- L10 CoPt (space group P4/mmm): GGA-PBEsol density of states within about 0.2 eV of the Fermi level 1.090 states/eV per atom, mean Fermi velocity 3.950 10⁵ m/s, spin polarisation near the Fermi level -62.47 %, largest spin moment on one atom 1.838 μB [measured: ordered moment = 1.7 μB (for Co, on a powder)]
- BiGe2SbTe5 (010) (space group Cm, no. 8), 6.1 Å film: PET-OMat-S (machine-learned potential) surface energy 0.05 J/m²
- NbO5Ta (space group Pm, no. 6), W_{Ta} center, under +2.4% of biaxial strain in the (001) plane (on the ordered crystal's own axes), 1 in 4: GGA-PBEsol (remark: doubtful) substitution energy 2.85 eV
- AgCuTi2 (space group P4mm, no. 99): PET-OMAD-S (machine-learned potential) elastic constant C44 90.95 GPa
- strontiofluorite (F2Sr), Li_{i}⁰ center, 24-atom cell: LDA (VWN) computed widest gap near the Fermi level 6.259 eV, computed gap between filled and empty levels 0.000 eV
- Ga5InN8Sc2 (space group P-42m, no. 111), Pb_{Sc} center (site 1 of 2), 1 in 4: GGA-PBEsol lattice constant a 4.661 Å, lattice constant c 9.422 Å, mean distance from the doped site to its 4 nearest neighbours 2.220 Å, change in volume per atom 2.106 %
- ZrSn2S4Se2 (space group P3m1), Nb substituting for Zr, 1 in 4: PBE+D3(BJ) (remark: doubtful: the moment doesn't fit the electron count, so bands are partly filled on this k-mesh) computed gap between filled and empty levels 0.000 eV
- KS2Sb (001) (space group C2/c, no. 15), 14.8 Å film: r²SCAN (remark: doubtful: it includes the strain energy of another functional's geometry) surface energy 0.17 J/m²
- BiSbTe3 (space group P2/m, no. 10), nanosheet, 2 layers: HSE electron affinity 4.26 eV
- AlB2-type B2Ti, V_{Ti}⁰ center, 24-atom cell: MS2 density of states within about 0.4 eV of the Fermi level 0.183 states/eV per atom
- AlAsGaSb (11-20) (space group P3m1, no. 156), 4.2 Å film: HSE ionization potential 5.84 eV
- AlTaN2O (space group Cc): HSE computed widest gap near the Fermi level 4.263 eV, computed gap between filled and empty levels 4.263 eV